Calculated properties

Na2NiN [P2/c]
functional: r2SCAN meta-GGA
formation enthalpy: -0.08 eV atom⁻¹

strontium hydroxide [P-3m1]
functional: r2SCAN+rVV10
theoretical band gap Eg of an isolated single layer: 4.44 eV

K2PtBr4 [P4/mmm], compare: mixture
functional: DFT (PBE)
DFT-PBE atomic volume: 36.00 Å³ per atom
GGA-PBE formation energy E_form: -1.145 eV atom⁻¹
expt.: formation enthalpy = -915.2 kJ/mol (298.15 K, National Bureau of Standards selected thermochemical value)

Al3GaZr5 [P63/mcm]
functional: r2SCAN meta-GGA
average volume per atom: 19.9 Å³ per atom